PET-OMat-S (machine-learned potential) run on Ni1 Si4 Ti1 Zr2 (space group Pm, #6) finished: shear modulus (Hill average) = 55.26 GPa, Young's modulus (Hill average) = 146.3 GPa
GW (G0W0 from PBE) run on indium monoiodide (space group Cmcm, #63) finished: calculated smallest direct gap = 1.611 eV
PBEsol run on tungsten monophosphide (space group P-6m2, #187) finished: formation energy = -0.48 eV/atom
PBEsol run on C1 Hf1 O6 Si1 (space group P1, #1) finished: calculated smallest direct gap = 4.657 eV
PBE run on LiTaO3 (space group Pnma) finished: volume = 10.7 Å³/atom [experiment: LiTaO3 (R3c): volume 10.57 Å³/atom (293 K, diffraction)]
SevenNet-l3i5 (machine-learned potential) run on Cd1 O4 Zn3 (space group Cm, #8) finished: shear modulus (Hill average) = 31.26 GPa, Young's modulus (Hill average) = 86.24 GPa
PET-OMat-S (machine-learned potential) run on ScTaB2 (space group Pmn21), -0.75% biaxial strain in the (010) plane finished: volume = 12.0 Å³/atom
PBE+U run on Mn2 Na1 O3 (space group R-3m, #166) finished: magnetic moment = 1.33 μB/atom
HSE06@PBE run on lithium indate (space group I41/amd, #141), (100) biaxial strain, ε = +3.6% finished: calculated smallest direct gap = 3.826 eV
GFN1-xTB (tight binding) run on S1 Se3 Zr2 (space group P3m1, #156) (remark: doubtful: it relaxed to a cell whose proportions differ from the given one's by over 8%) finished: lowest optical phonon at the zone centre (negative if imaginary) = 23.80 cm⁻¹
PBE+U run on BaVO2S (space group Pmm2), spins ferromagnetic finished: density of states within about 0.4 eV of the Fermi level = 0.138 states/eV per atom, spin polarisation near the Fermi level = 97.83 %, largest spin moment on one atom = 1.000 μB
HSE06@PBE run on Hg1 Pb1 Se2 (space group P3m1, #156) finished: calculated band gap = 0.97 eV